Computed values

At the PBEsol level, GaAlN2 (P3m1) (+1.5% biaxial strain in the (11-20) plane) shows an orientationally averaged effective hole mass (harmonic average) of 0.581 m₀, a strain energy per atom of 5.960 meV/atom and a ⟨σ_∥⟩ (tension positive) of 5.875 GPa.

According to HSEsol, InN3Y2 (P-3m1, #164) has a theoretical lowest direct band-gap energy E_dir of 2.993 eV.

According to LDA, HfZrNi2Sn2 (R3m) (+2% uniaxial strain along [0001], other dimensions held) has an average electron effective mass of 0.52 m₀.

At the PBE level, CoSiTi (Pnma, #62) (-3% axial strain in the [010] direction) (remark: doubtful: the average over energy may be far from the value at the Fermi level itself, and can even change the other way) shows an average DOS within approximately ±0.4 eV of the Fermi level of 0.798 states/eV per atom.

At the PBEsol level, Ge2LaRu2 (I4/mmm, #139) (at the lattice parameters of HoRu2Ge2) shows an average DOS within approximately ±0.2 eV of the Fermi level of 0.460 states/eV per atom.

According to PBEsol, ordered Sn0.25Si0.75C (P3m1, #156) has a theoretical E_g of 0.99 eV.

At the MS2 level, L12 GeNi3 (at the lattice parameters of Ni3Si) shows a net magnetization of 0.06 μ_B/atom.

At the PBEsol level, MgZnO2 (P-6m2) (+0.8% uniaxial strain along [0001]) shows a lowest zone-center optical phonon frequency (negative if imaginary) of 196.4 cm-1, an average electronic part of the relative permittivity of 3.929 and an orientationally averaged refractive index in the long-wavelength limit of 1.982.

According to PET-OMAD-S (machine-learned potential), Ti2CS (P63/mmc) (at 4 GPa) has an atomic volume of 11.8 Å^3/atom. In the lab, Ti2CS (P63/mmc) at ambient pressure shows a volume of 12.49 Å³/atom (diffraction).

At the r2SCAN level, B2NP (P3m1) shows a theoretical E_g of 0.67 eV.

At the SevenNet-0 (machine-learned potential) level, ordered Hf0.5Zr0.5O2 (P-4m2, #115) (+2.4% axial strain in the [001] direction) shows a strain energy per atom of 4.041 meV/atom and a uniaxial stress σ (positive in tension) of 4.519 GPa.

At the PBE level, cubic calcium titanate (Pm-3m, #221) (under 8 GPa) shows an atomic volume of 11.3 Å^3/atom. Experimentally, CaTiO3 (Pnma) at ambient pressure has a volume of 11.18 Å³/atom (diffraction).

At the PBEsol level, Zn5S3Se2 (R3m) (+3% shear strain between [11-20] and [1-100]) shows an orientationally averaged effective hole mass (harmonic average) of 0.346 m₀, a strain energy per atom of 1.804 meV/atom and a τ_shear of 0.932 GPa.

At the PBE level, pyrochlore lanthanum zirconate shows an average electron effective mass of 0.92 m₀.

According to revPBE, Cu6InSn (Pmm2, #25) has an average DOS within approximately ±0.2 eV of the Fermi level of 0.357 states/eV per atom.

According to PBEsol, CuPt-ordered Ga2AsSb (R3m) has a formation energy from the elements of -0.18 eV per atom.